Calculated properties

| Compound | Space group | Functional | Remark | Result | experimental value |
|---|---|---|---|---|---|
| Cs2ZnGe3Se8 | P212121 | BLYP | it relaxed far from the starting structure | length of lattice vector a 7.905 Å; b-axis length 14.735 Å; lattice parameter c 18.527 Å | a = 7.576, b = 12.619, c = 17.654 Å (293 K, diffraction, on the paper's own axes) |
| alpha-Ti | P63/mmc | HSEsol | - | length of lattice vector a 2.901 Å; lattice parameter c 4.588 Å | a = 2.95, c = 4.68 Å (hcp, 298 K) |
| chromium(II) chloride | Pnnm, #58 | r2SCAN+U | - | length of lattice vector a 6.046 Å; b-axis length 6.710 Å; lattice parameter c 3.472 Å | a = 5.957, b = 6.621, c = 3.48 Å (diffraction, on the paper's own axes) |
| K4Ge(P2S6)2 | C2/c | revPBE+D3 | - | length of lattice vector a 11.791 Å; b-axis length 7.637 Å; lattice parameter c 23.098 Å; lattice angle β 99.42 degrees | - |
| cesium iodate | R3m, #160 | SCAN | - | length of lattice vector a 6.608 Å; lattice parameter c 8.058 Å | a = 6.605, c = 8.087 Å (296 K, diffraction) |
| copper hydride | P63mc, #186 | HSE06+D3 | - | length of lattice vector a 2.805 Å; lattice parameter c 4.464 Å | a = 2.89, c = 4.61 Å (wurtzite, X-ray and neutron diffraction) |
| KEuGeS4 | P21 | vdW-DF-cx | - | length of lattice vector a 6.610 Å; b-axis length 6.445 Å; lattice parameter c 8.701 Å; lattice angle β 108.12 degrees | - |
| K2Hg3Sn2S8 | Aea2 | revPBE | - | length of lattice vector a 20.540 Å; b-axis length 10.242 Å; lattice parameter c 9.328 Å | a = 19.563, b = 9.853, c = 8.467 Å (single crystal, single-crystal X-ray diffraction, on the paper's own axes) |
| trigonal lithium hexafluorozirconate | - | r2SCAN+D4 | - | length of lattice vector a 4.938 Å; lattice parameter c 4.633 Å | a = 4.98, c = 4.66 Å |
| β-ferrous sulfate | - | r2SCAN | - | length of lattice vector a 8.713 Å; b-axis length 6.782 Å; lattice parameter c 4.798 Å | a = 8.704, b = 6.801, c = 4.787 Å (293 K, diffraction, on the paper's own axes) |
| lanthanum hexaboride | Pm-3m, #221 | r2SCAN | - | length of lattice vector a 4.156 Å | a = 4.155 Å (294 K) |
| C15 YIr2 | Fd-3m, #227 | r2SCAN+D3 | - | length of lattice vector a 7.509 Å | a = 7.524 Å (C15 Cu2Mg type) |
| NaCeP2Se6 | P21/c, #14 | vdW-DF3-opt2 | - | length of lattice vector a 12.080 Å; b-axis length 7.656 Å; lattice parameter c 11.648 Å; lattice angle β 111.86 degrees | - |
| Re2Al | I4/mmm | BLYP | - | length of lattice vector a 3.030 Å; lattice parameter c 9.778 Å | a = 2.98, c = 9.58 Å (powder) |
| rock-salt KBr | Fm-3m | revPBE | - | length of lattice vector a 6.892 Å | a = 6.6 Å (NaCl type, 298 K) |
| Co2FeSi | Fm-3m, #225 | vdW-DF3-opt2 | - | length of lattice vector a 5.586 Å | a = 5.64 Å (298 K) |
| Tl2Hg3Se4 | C2/c, #15 | vdW-DF-cx | - | length of lattice vector a 11.924 Å; b-axis length 7.006 Å; lattice parameter c 13.119 Å; lattice angle β 116.82 degrees | - |
| silicon tetraiodide | Pa-3, #205 | HSE06 | - | length of lattice vector a 12.967 Å | a = 12.01 Å (cubic) |
| Heusler Cu2MnIn | - | AM05 | - | length of lattice vector a 6.090 Å | a = 6.206 Å (L21, 298 K) |
| Eu2ZnGe2OS6 | P-421m | PBEsol | - | length of lattice vector a 9.270 Å; lattice parameter c 6.040 Å | a = 9.397, c = 6.159 Å (powder XRD) |
| Ru3Sn7 | Im-3m, #229 | HSE06 | - | length of lattice vector a 9.327 Å | a = 9.351 Å (Ir3Sn7 type (D8f)) |
| C15 PrPt2 | - | LAK | - | length of lattice vector a 7.904 Å | a = 7.709 Å |
| zircon-type yttrium orthovanadate | - | vdW-DF3-opt2 | - | length of lattice vector a 7.130 Å; lattice parameter c 6.284 Å | a = 7.107, c = 6.303 Å (295 K, powder XRD) |
| La4Cu6MnS10 | P-1 | r2SCANh | - | length of lattice vector a 6.614 Å; b-axis length 7.304 Å; lattice parameter c 8.816 Å; interaxial angle alpha 83.55 degrees; lattice angle β 74.40 degrees; angle between the a and b axes 89.91 degrees | - |